DFT (r2SCAN) run on SnO (space group Pmn2₁) (remark: doubtful: it includes the strain energy of another functional's geometry) finished: formation enthalpy = -1.3 eV per atom; vs measured: SnO (P4/nmm): formation enthalpy = -280.7 kJ/mol (298 K)
PBE+U run on Mg₂VFeO₅ (space group C2) finished: formation enthalpy = -2.4 eV per atom
SCAN run on Si₃Ge₅ (space group P3m1) (remark: doubtful: it includes the strain energy of another functional's geometry) finished: formation enthalpy = 0.0 eV per atom
DFT-PBE run on Pb₂SnSeTe₂ (space group P-3m1) finished: formation enthalpy = -0.4 eV per atom
DFT-PBE run on WSTe (space group P63mc) (remark: doubtful: it includes the strain energy of another functional's geometry) finished: formation enthalpy = -0.3 eV per atom
DFT-PBEsol run on Cu₆Al₅ (space group C2/c) finished: formation enthalpy = -0.1 eV per atom
DFT-PBE run on In₂Ga₄N₃As₃ (space group P3m1) finished: formation enthalpy = 0.0 eV per atom
DFT-PBE run on TiBiAl₂O₆ (space group R3) (remark: doubtful: it includes the strain energy of another functional's geometry) finished: formation enthalpy = -2.3 eV per atom
r2SCAN+rVV10 run on Hf3MoS8 (space group P-3m1) finished: formation enthalpy = -1.5 eV per atom
PET-MAD-S 1.6 (machine-learned potential) run on Li₂BiSbF₁₂ (space group P-1) finished: formation enthalpy = -2.6 eV per atom
vdW-DF-C09 run on La₂NiSnO₆ (space group P2₁/c), spin-polarized, FM (remark: doubtful: it includes the strain energy of another functional's geometry) finished: formation enthalpy = -2.6 eV per atom
PET-OMat-S (machine-learned potential) run on MoFeCuMg (space group P4mm) finished: formation enthalpy = 0.3 eV per atom
DFT-PBE run on HfSiO4 (space group F-43m) finished: formation enthalpy = -3.1 eV per atom; vs measured: HfSiO4 (I41/amd): formation enthalpy = -2050 kJ/mol (powder, 298 K, drop solution calorimetry)
PET-OMat-S (machine-learned potential) run on NiAuSi₄ (space group P4/mmm) finished: formation enthalpy = 0.0 eV per atom
DFT-PBEsol run on SrAl2TiO6 (space group I-42m) finished: formation enthalpy = -2.9 eV per atom
DFT (LDA) run on CuGeO₂ (space group P4/nmm) (remark: doubtful: it includes the strain energy of another functional's geometry) finished: formation enthalpy = -0.9 eV per atom